Computed values

With r2SCAN+rVV10, we obtain for LiSbO2 (space group P3m1, trigonal) (at 1 GPa) (remark: doubtful: it relaxed to a cell whose proportions differ from the given one's by over 8%) an electron effective mass of 0.89 m0.
With MACE-MPA-0 (machine-learned potential), we obtain for FeCdIn8 (space group C222, orthorhombic) a volume per atom of 25.7 Å^3/atom.
Calculations on MnAl2Pb3 (space group R-3c) with DFT-PBE yield a net magnetization of 0.72 μB/atom.
Calculations on CuAu-ordered Ga0.5Al0.5N (-1.5% biaxial strain in the (110) plane, other dimensions held) with RPBE yield a computed band gap Eg of 2.89 eV.
Calculations on ordered Ge0.5Si0.5O2 (space group C2221, orthorhombic) (+1% uniaxial strain along [001]) with DFT-PBE yield a mh* (harmonic average over directions) of 2.646 m0.
Calculations on CdHgSSe (space group P3m1) (-3% biaxial strain in the (0001) plane) with optB88-vdW yield a lowest zone-centre optic mode frequency (negative when imaginary) of 22.43 cm-1.
With GLLB-SC, we obtain for a 2D slab of BaIn2Te4 an electron effective mass of 0.32 m0.
Calculations on W2Si3C5 (space group I-4m2, tetragonal) (-2% biaxial strain in the (001) plane) with DFT (r2SCAN) (remark: doubtful) yield an E_strained − E_unstrained of 11.59 meV/atom.
With DFT-PBEsol, we obtain for CrNiTe2 (space group P-3m1) (+1.5% uniaxial strain along [11-20]) a unit-cell parameter a of 3.949 angstrom, a unit-cell parameter c of 5.579 angstrom, a ρ_calc of 7.992 g/cc, a mean nearest-neighbour distance of 2.656 angstrom, a distance from chromium to the closest atom in its first coordination shell of 2.699 angstrom and a longest Cr bond length in the first coordination shell of 2.790 angstrom.
Calculations on ordered BaZr0.5Ti0.5O3 (space group Fm-3m, cubic) (at 2.5 GPa) with DFT-PBE (remark: doubtful) yield a mh* (harmonic average over directions) of 1.234 m0.
Calculations on NbRuO4 (space group Cmmm, orthorhombic) (+0.5% biaxial strain in the (010) plane) with DFT (r2SCAN) yield an E_strained − E_unstrained of 1.008 meV/atom and an average in-plane normal stress (+ tensile, − compressive) of 3.273 GPa.
Calculations on zirconium oxide (ZrO2) (space group I41/amd, tetragonal) (on the lattice of TiO2) with DFT-PBE yield a mh* (harmonic average over directions) of 0.965 m0.
Calculations on TaNb2WGe4 (space group R3m, rhombohedral) with DFT-PBE yield a ρ_calc of 9.719 g/cc, a mean nearest-neighbour distance of 2.587 angstrom, a unit-cell parameter a of 3.723 angstrom, a unit-cell parameter c of 35.93 angstrom and an average of the 6 shortest interatomic distances from the Ge site of 2.620 angstrom.
With PBE0@PBE, we obtain for a 2D slab of aluminum nitride (AlN) (+0.8% uniaxial strain along a shortest lattice vector) an electron affinity of 1.82 eV.
With AM05, we obtain for silver antimony selenide (AgSbSe2) (space group P3m1, trigonal) a volume per atom of 29.7 Å^3/atom.
With DFT-PBEsol, we obtain for La2Co2O3Se2 (space group I4/mmm) (spins ferromagnetic) a computed band gap Eg of 0.00 eV. In experiments on La2Co2O3Se2 (I4/mmm), the band gap is 1.4 eV (powder, optical absorption).
With DFT (r2SCAN), we obtain for a sheet of GeSb2SeTe3 a computed direct band gap of 0.590 eV.
With DFT-PBE, we obtain for ScTaPb2Ge2 (space group C2, monoclinic) a unit-cell parameter a of 5.640 angstrom, a b of 9.390 angstrom, a unit-cell parameter c of 5.500 angstrom, a ρ_calc of 10.34 g/cc, a mean nearest-neighbour distance of 2.853 angstrom and a conventional unit cell angle β of 119.9 °.
Calculations on TaWCN (space group Pmm2) (+3% uniaxial strain along [001], other dimensions held) with WC yield a computed band gap Eg of 0.00 eV.
Calculations on ordered Hf0.2Zr0.4Ti0.4N (space group R-3m, rhombohedral) with DFT-PBEsol yield a volume per atom of 10.7 Å^3/atom.
With rev-vdW-DF2, we obtain for alpha-platinum(IV) oxide (space group P-3m1, trigonal) (remark: without LO-TO splitting) a maximum zone-center phonon frequency (no LO-TO splitting) of 554 cm-1. When it is measured, the highest zone-centre phonon is 560 cm⁻¹ (α, Eg, highest of Raman-active modes only, Raman scattering).
Calculations on LiBiZr2S6 (space group Pmm2, orthorhombic) with DFT-PBEsol yield a volume per atom of 25.4 Å^3/atom.
With SCAN, we obtain for C40 TaSi2 (space group P6422) a computed band gap Eg of 0.00 eV. In experiments on TaSi2 (P6422), the band gap is 0 eV (a metal, no gap).
Calculations on a 2D slab of BiSbSe3 (+2.4% biaxial strain in its plane) with DFT-PBE yield an E_strained − E_unstrained of 8.430 meV/atom and a mean in-plane stress (σxx + σyy)/2 (negative in compression) of 1.852 N/m.
Calculations on Ti5SnN6 (space group C2/m, monoclinic) (+1.5% biaxial strain in the (001) plane) with DFT (r2SCAN) yield a DOS near EF (about ±0.4 eV) of 0.484 states/eV per atom.
With DFT (LDA), we obtain for In2O (space group Pn-3m) a ρ_calc of 6.633 g/cc, a mean nearest-neighbour distance of 2.153 angstrom, a unit-cell parameter a of 4.973 angstrom and an average of the 2 shortest interatomic distances from the In site of 2.153 angstrom. When In2O (phase not stated) is measured, the density is 6.99 g/cm³.
Calculations on HfZr2NbSi4 (space group Pmmm, orthorhombic) with DFT-PBEsol yield a DOS near EF (about ±0.2 eV) of 0.503 states/eV per atom.
Calculations on TiSiC2 (space group R3m, rhombohedral) (-1% uniaxial strain along [0001]) with DFT-PBE yield an E_strained − E_unstrained of 1.211 meV/atom and a uniaxial stress (tension positive) of -3.206 GPa.
With DFT-PBEsol, we obtain for 2H delafossite silver aluminum oxide a static dielectric constant κ of 10.6.
With DFT-PBEsol, we obtain for Si2GeN4 (space group P1, triclinic) (-0.5% uniaxial strain along [010]) a longest N bond length in the first coordination shell of 1.856 angstrom and a mean transverse strain ε_trans of 0.126 %.
Calculations on WTiC (space group R3m, rhombohedral) with PET-MAD-S 1.6 (machine-learned potential) yield a volume per atom of 12.5 Å^3/atom.
With DFT-PBE, we obtain for Pb2Ge3C5 (space group C2) (on the lattice of Pb2Si3C5) a computed band gap Eg of 1.49 eV.